1. Co2BC (Amm2): r2SCAN meta-GGA average volume per atom 8 Å^3/atom
2. SbBrF2 (P21/c): HSE06 hybrid DFT calculated min. direct gap 4.93 eV, bandgap calculated with spin–orbit coupling (SOC) 4.70 eV
3. Sc6TeO12 (R-3, #148): r2SCAN meta-GGA average volume per atom 11 Å^3/atom
4. chalcopyrite zinc silicon arsenide (I-42d, #122), carriers: holes: HSE06 hybrid DFT smallest principal hole effective mass (HSE06) 0.29 mₑ, HSE06-calculated hole mass m_h along the highest-mass direction 0.42 mₑ, assured DOS mass m_d* for holes from HSE06 0.34 mₑ, hole Fermi surface complexity factor (HSE06) 0.9, assured hole Fermi surface complexity factor (HSE06) 0.9, minimum vertical separation between the two highest valence bands near the VBM (HSE06) 0.05 eV
5. NaBa2Nb4O12 (P4/mmm, #123): r2SCAN meta-GGA calculated E_g 0.0 eV
6. LiBaV2Si4O12 (P21/m, #11): r2SCAN+U mass per unit volume 4.05 g cm⁻³
7. PdIBr (P41212, #92): r2SCAN meta-GGA modulus of rigidity 9 GPa, tensile modulus 20 GPa
8. LiTbMgWN4 (Pc): r2SCAN meta-GGA (remark: without LO-TO splitting) top zone-centre optical mode 907 cm⁻¹
9. GeTe2 (I-42d), (101) surface: r2SCAN+rVV10 (remark: may be polar) surface energy per unit area 0.5 J m⁻²
10. SrZrN2 (R-3m): r2SCAN meta-GGA ΔE_f -1.6 eV per atom
11. CsZnInAs2 (P21/c, #14): a photodiode's simulation (drift-diffusion, with HSE06's gap and carriers and r2SCAN's spectrum) bandwidth (BW) as a photodiode 8.99 GHz, efficiency-bandwidth product 0.66 GHz, photodiode saturation current density 3775.5 A/cm², quantum efficiency at a wavelength of 940 nm 7 %
12. orthorhombic ruthenium diboride: isotropic Eliashberg theory in PBEsol isotropic Migdal–Eliashberg critical temperature 0.5 K; vs experiment: superconducting temperature = 1.5 K (by magnetic susceptibility, on a polycrystal)
13. TiSi31C32 (100) (P-43m, #215): r2SCAN meta-GGA (remark: may be polar) surface energy per unit area 3.5 J m⁻²
14. CaHgTi2O6 (P42/nmc, #137): r2SCAN meta-GGA high-frequency dielectric constant ε_∞ (r2SCAN) 6.65
15. Co3Sn3Ge3IrTe6 (R-3, #148): r2SCAN meta-GGA magnetization M 0.0 μ_B/atom
16. NaCdBSe3 (P-1, #2): r2SCANh electronic dielectric constant 5.03, min. optical phonon freq. (Γ point) 31 cm⁻¹, ω_max(Γ) with LO–TO splitting 793 cm⁻¹
17. Sc3GaZr3O12 (R3), temperature: 300, mass of: Sc, mass: 91.2: Boltzmann equation in the hybrid HSE06, with Sc's mass set to 91.2 orientationally averaged κ_ph at T = 300 K from the BTE with HSE06 force constants and an artificial mass for one element 3.41 W/m-K, largest principal value of the HSE06 BTE lattice thermal conductivity tensor at 300 K after mass substitution on one element 3.85 W/m-K, smallest principal value of the HSE06 BTE lattice thermal conductivity tensor at 300 K with the mass of one element artificially altered 3.19 W/m-K, phonon thermal conductivity anisotropy (highest/lowest direction) at 300 K from the Boltzmann equation in HSE06, with mass substitution on one element 1.21, average isotopically pure lattice thermal conductivity at 300 K (BTE, HSE06, atomic mass of one element changed) 3.41 W/m-K, average phonon linewidth-to-frequency ratio at 300 K from the HSE06 Boltzmann transport equation with the mass of one element altered 3.41 %
18. magnesium molybdate (P-1, #2): r2SCAN+U magnetization M 0.0 μ_B/atom
19. ZnB2Se4 (Pban, #50): r2SCAN+rVV10 ΔE_f -0.2 eV per atom
20. LiNiPdSb (P4/nmm), (100) surface, no spin: DFT (PBEsol) vacuum work function 4.1 eV
21. LiGe2SbTe4 (R3m, #160): r2SCAN+rVV10 ΔE_f -0.3 eV per atom
22. TiPt2Zn (Fm-3m): r2SCAN meta-GGA average volume per atom 15 Å^3/atom
23. As2SeS2 (Pmn21, #31): r2SCAN+rVV10 calculated E_g 2.2 eV; vs experiment: As2SeS2 (amorphous): optical gap = 2.1 eV
24. beryllium diboride (Cmcm, #63): anisotropic Eliashberg theory in r2SCAN anisotropic Eliashberg T_c (r2SCAN) 0.0 K